Computed values

Formula; Symmetry; Case; Method; V/N [Å^3/atom]; measured
disodium metasilicate (Na2SiO3); Cmc21; -; MACE-MPA-0 (machine-learned potential); 13.4; volume 12.58 Å³/atom (diffraction)
Sr2AgPdAu8; P-6m2; 2 + 2 superlattice; r2SCAN; 21.0; -